Compound	Space group	System	experiment	Theory	Computed smallest direct gap [eV]
(0001) α-Ga2O3 surface	-	4.5-Å-thick slab	bulk Ga2O3 (corundum, R-3c): smallest direct gap = 5.32 eV	rSCAN	2.823
(11-20) PbSeSnTe surface	No. 160	6.6-Å-thick slab	-	GGA-PBEsol	0.596
wurtzite InP	P63mc	-	InP (P63mc): band gap = 1.42 eV (nanostructure, 300 K, photoluminescence)	HSE06@PBE	1.133
AsSSbTe2	No. 160	sheet, number of layers: 2	-	LDA	0.684